{"compound": "Cu2AlGaO4", "space_group": "P-3m1", "method": "DFT (PBE)", "atomic volume [A^3/atom]": 10.8}
{"compound": "BiRuO3", "space_group": "#161", "system": "(0001) biaxial strain, ε = +1.5%", "method": "DFT (PBEsol)", "atomic volume [A^3/atom]": 11.9}
{"compound": "Pt2ZnCoO4", "space_group": "P2/m", "method": "DFT (PBEsol)", "atomic volume [A^3/atom]": 10.6}
{"compound": "YSc2N3", "space_group": "#12", "system": "(100) biaxial strain, ε = -0.5%", "method": "DFT (PBE)", "atomic volume [A^3/atom]": 12.5}
{"compound": "MgSr2TeO6", "space_group": "#123", "system": "ordered, space group P4/mmm, 67% unlike pairs", "method": "DFT (r2SCAN)", "atomic volume [A^3/atom]": 12.7}
{"compound": "alpha-anhydrous magnesium chloride", "system": "(0001) biaxial strain, ε = -1.2%", "method": "PBE+D3(BJ)", "atomic volume [A^3/atom]": 21.8, "observed": "unstrained MgCl2 (R-3m): volume = 21.88 Å³/atom (diffraction)"}
{"compound": "HgHF", "space_group": "#216", "method": "PBE+rVV10L", "atomic volume [A^3/atom]": 13.8}
{"compound": "NaHSeO4 (sodium biselenate)", "space_group": "#14", "method": "DFT (r2SCAN)", "atomic volume [A^3/atom]": 12.8, "observed": "volume = 13.01 Å³/atom (diffraction)"}
{"compound": "Ta3VSe10", "space_group": "Amm2", "system": "at 0.5 GPa", "method": "PET-OMat-S+D3(BJ) (machine-learned potential)", "atomic volume [A^3/atom]": 30.7}
{"compound": "Hf3Ru3As2P", "space_group": "P-6", "system": "-1.5% biaxial strain in the (11-20) plane", "method": "PET-MAD-S 1.6 (machine-learned potential)", "atomic volume [A^3/atom]": 15.4}
{"compound": "KLaHf2O6", "space_group": "#225", "system": "at 3 gigapascals", "method": "MACE-MPA-0 (machine-learned potential)", "atomic volume [A^3/atom]": 13.8}
{"compound": "Li4Cr3FeO8", "space_group": "#5", "method": "PBE+U", "atomic volume [A^3/atom]": 9.2}
{"compound": "BiTiO3", "space_group": "#160", "method": "DFT (PBEsol)", "atomic volume [A^3/atom]": 12.3}
{"compound": "Zr2VRu3Si3", "space_group": "#38", "system": "(001) biaxial strain, ε = -1%", "method": "SevenNet-0 (machine-learned potential)", "atomic volume [A^3/atom]": 15.2}
{"compound": "TiTaSiGe", "space_group": "Cm", "method": "PET-OMAD-S (machine-learned potential)", "atomic volume [A^3/atom]": 15.6}
{"compound": "BaSrZn2O2S2", "space_group": "#38", "method": "DFT (PBEsol)", "atomic volume [A^3/atom]": 18.0}
{"compound": "WReS4", "space_group": "P-6m2", "method": "PBE+D3(BJ)", "atomic volume [A^3/atom]": 17.1}
{"compound": "MnRhGe", "space_group": "#189", "method": "SevenNet-l3i5 (machine-learned potential)", "atomic volume [A^3/atom]": 15.0, "observed": "MnRhGe (Ima2): volume = 14.71 Å³/atom (diffraction)"}
{"compound": "PtAuNi2Si2", "space_group": "#156", "system": "(0001) biaxial strain, ε = -1%", "method": "DFT (LDA)", "atomic volume [A^3/atom]": 13.4}
{"compound": "HfNb3O8", "space_group": "#71", "system": "(001) biaxial strain, ε = -1.6%", "method": "DFT (r2SCAN)", "atomic volume [A^3/atom]": 11.7}
{"compound": "K2PbClF6", "space_group": "#225", "method": "PET-MAD-S 1.6 (machine-learned potential)", "atomic volume [A^3/atom]": 21.2}
{"compound": "ZnGaS2Cl", "space_group": "#10", "method": "DFT (PBE)", "atomic volume [A^3/atom]": 21.3}
{"compound": "Cu3AgCl4", "space_group": "#215", "method": "PET-OMAD-S+D3(BJ) (machine-learned potential)", "atomic volume [A^3/atom]": 19.4}
{"compound": "SnSi2O6", "space_group": "C222", "system": "+1.5% biaxial strain in the (100) plane", "method": "MACE-MPA-0 (machine-learned potential)", "atomic volume [A^3/atom]": 16.8}
{"compound": "Au2ZnSnS4", "space_group": "#82", "method": "DFT (PBEsol)", "atomic volume [A^3/atom]": 22.2}
{"compound": "KLaHfTiO6", "space_group": "#25", "system": "(100) biaxial strain, ε = -1.2%", "method": "MACE-MPA-0 (machine-learned potential)", "atomic volume [A^3/atom]": 13.1}
{"compound": "Rb2Sr2Cl3I3", "space_group": "#47", "method": "PET-OMat-S (machine-learned potential)", "atomic volume [A^3/atom]": 45.5}
{"compound": "caesium silver indium chloride double perovskite", "system": "(001) biaxial strain, ε = +3%", "method": "PET-OMAD-S (machine-learned potential)", "atomic volume [A^3/atom]": 29.0, "observed": "unstrained Cs2AgInCl6 (Fm-3m): volume = 28.68 Å³/atom (213 K, diffraction)"}
{"compound": "Al2AsP", "space_group": "#115", "system": "uniaxially strained by -1.5% along [110]", "method": "DFT (PBE)", "atomic volume [A^3/atom]": 22.0}
{"compound": "beta-cristobalite SiO2", "space_group": "I-42d", "system": "+1.5% biaxial strain in the (001) plane", "method": "DFT (LDA)", "atomic volume [A^3/atom]": 15.1, "observed": "unstrained SiO2 (P3221): volume = 12.56 Å³/atom (diffraction)"}
{"compound": "LaSi2 (lanthanum disilicide)", "space_group": "#191", "method": "PET-OMat-S (machine-learned potential)", "atomic volume [A^3/atom]": 21.6}
{"compound": "Cd6S3Se2Te", "space_group": "#123", "system": "at 4 gigapascals", "method": "PBE+D3(BJ)", "atomic volume [A^3/atom]": 21.4}